DFT results

With r2SCAN meta-GGA, we obtain for monoclinic Pd2 Si4 Ti1 Zr1 (space group Pm, #6) ((001) biaxial strain, ε = +1.5%) a cell volume per atom of 15.7 Å³/atom.

Calculations on orthorhombic Ba1 O7 Sc4 (space group Pmmn, #59) with SevenNet-l3i5 (machine-learned potential) yield a G_H of 25.70 GPa, an E_VRH of 70.04 GPa, a Voigt-Reuss-Hill Poisson ratio ν_VRH of 0.362, a v_L (polycrystal) of 5.612 km s⁻¹, a speed of sound (shear waves, polycrystal) of 2.607 km s⁻¹ and an elastic-constant Debye temperature T_D of 349.1 K.

Calculations on wurtzite germanium carbide with optB88-vdW (remark: doubtful: it includes the strain energy of another functional's geometry) yield a ΔE relative to R3m of 4.29 meV/atom.

Calculations on orthorhombic Li1 N1 O1 Sn1 (space group Pmmn, #59) with r2SCAN-L (remark: doubtful) yield a directionally averaged hole effective mass (harmonic mean) of 0.864 m₀.

Calculations on KNaZnCdSbAs (space group P3m1) with DFT (PBEsol) (remark: doubtful: the gap is so narrow that the bands may be crossed or inverted) yield a computed bandgap energy of 0.07 eV.

Calculations on tetragonal Co5 Mg1 Sc4 (space group P4/mmm, #123) with r2SCAN meta-GGA yield a D(E) averaged from about 0.2 eV below to about 0.2 eV above E_F of 0.377 states/eV per atom.

Calculations on trigonal Mg1 Pb1 Sn1 Te3 (space group P3m1, #156) (+3% uniaxial strain parallel to [0001]) with HSE06 hybrid DFT yield a computed smallest direct gap of 1.038 eV, an energy difference ΔE with respect to the unstrained lattice of 4.197 meV/atom and a uniaxial tensile stress (negative in compression) of 1.467 GPa.

With MVS, we obtain for CrPd9Ag2 (space group P4/mmm) (spins alternating (001) planes) (remark: doubtful) a total magnetic moment per atom of 0.00 μB per atom.

Calculations on tetragonal Al1 Fe5 Ga2 (space group I4/mmm, #139) (ferromagnetic) with DFT (PBEsol) yield an enthalpy of formation of -0.17 eV per atom.

With r2SCAN+D3(BJ), we obtain for orthorhombic Ba1 Bi4 Cu2 (space group Cmmm, #65) ((010) biaxial strain, ε = +0.8%) a cell volume per atom of 28.2 Å³/atom.

Calculations on rhombohedral Bi1 Ga1 Ni2 O6 (space group R3, #146) with DFT-LDA yield a cell volume per atom of 10.1 Å³/atom.

With PET-OMAD-S (machine-learned potential), we obtain for tetragonal Ge7 Si1 (space group P-4m2, #115) a cell volume per atom of 22.4 Å³/atom.

With DFT (PBEsol), we obtain for FePt4AgGa2 (space group P4/mmm) (remark: not the ground state) a computed bandgap energy of 0.00 eV.

Calculations on hexagonal Ge1 N2 Sc3 (space group P6_3/mmc, #194) with DFT (PBEsol) yield an enthalpy of formation of -1.69 eV per atom.

Calculations on rhombohedral Al1 Ga1 In1 S6 Sc1 (space group R3, #146) with r2SCAN meta-GGA yield an enthalpy of formation of -1.13 eV per atom.

With DFT (PBEsol), we obtain for tetragonal O5 Tl4 W1 (space group I4, #79) (remark: without LO-TO splitting) an ω_max(Γ) of 733 cm^-1.

With r2SCAN+rVV10, we obtain for SnSe (space group P63mc) a single-crystal elastic constant C33 of 28.45 GPa, a single-crystal elastic constant C44 of 12.29 GPa and a Voigt-Reuss-Hill Poisson ratio ν_VRH of 0.257. In the lab, SnSe (α, Pnma) shows a Poisson's ratio of 0.22.

Calculations on monoclinic C10H6Tl2F4N4 (space group C2/m, #12) with HSE06+D3 yield a cell volume per atom of 13.1 Å³/atom.

Calculations on trigonal Ag2 Cu1 In2 Ni1 (space group P3m1, #156) ((0001) biaxial strain, ε = -1.5%) with r2SCAN meta-GGA yield a D(E) averaged from about 0.2 eV below to about 0.2 eV above E_F of 0.293 states/eV per atom, an energy difference ΔE with respect to the unstrained lattice of 4.880 meV/atom and a mean biaxial stress (tension positive) of -2.853 GPa.

With PET-MAD-S 1.6 (machine-learned potential), we obtain for Na2LaYSe4 (space group P2/m) an enthalpy of formation of -2.02 eV per atom.

Calculations on rhombohedral Al1 In4 P4 Sb1 (space group R3m, #160) ([0001] axis strained by +1%, remaining dimensions unchanged) with MACE-MPA-0 (machine-learned potential) yield an energy difference ΔE with respect to the unstrained lattice of 0.902 meV/atom and a uniaxial tensile stress (negative in compression) of 1.059 GPa.

With PET-OMat-S (machine-learned potential), we obtain for Sc3Li4Si4 (space group Immm) an enthalpy of formation of -0.47 eV per atom.

Calculations on trigonal Be1 Na2 P2 Pb1 (space group P3m1, #156) with DFT-LDA yield a cell volume per atom of 20.7 Å³/atom.

Calculations on cubic Al1 Cl6 Cs2 Tl1 (space group Fm-3m, #225) ((111) biaxial strain, ε = -1.5%) with DFT (PBEsol) yield a directionally averaged hole effective mass (harmonic mean) of 1.158 m₀, an energy difference ΔE with respect to the unstrained lattice of 0.939 meV/atom and a mean biaxial stress (tension positive) of -0.285 GPa.

Calculations on chalcopyrite copper indium telluride with DFT (PBEsol) yield a K_0 of 51 GPa. As measured, CuInTe2 (I-42d) has a bulk modulus of 36 GPa.

With DFT (PBEsol), we obtain for tetragonal Ca2 O6 Ti1 Zr1 (space group P4/mmm, #123) (remark: doubtful) a directionally averaged hole effective mass (harmonic mean) of 1.449 m₀.

Calculations on CsZn4N2As (space group P4/mmm) with PET-OMat-S (machine-learned potential) yield a wavenumber of the lowest-lying optical phonon at the Brillouin zone centre (negative if imaginary) of -26.68 cm^-1.

Calculations on KLiCrO4 (space group I-4) (+1% biaxial strain in the (001) plane) with MGGAC (remark: doubtful) yield a directionally averaged hole effective mass (harmonic mean) of 6.440 m₀.

Calculations on K2HgSnSe4 (space group I-42m) with DFT-LDA yield a cell volume per atom of 26.2 Å³/atom. Experiment gives it a volume of 28.27 Å³/atom (diffraction).

With r2SCAN meta-GGA, we obtain for monoclinic Al4 As3 B1 Sb2 (space group Cm, #8) a computed bandgap energy of 0.88 eV.

Calculations on monoclinic Cu3 In3 Ni4 (space group P2/m, #10) with DFT (PBEsol) yield a K_0 of 128 GPa.

With DFT-LDA, we obtain for hexagonal Ge2 Nb3 Si1 Ti3 (space group P-62m, #189) an enthalpy of formation of -0.67 eV per atom.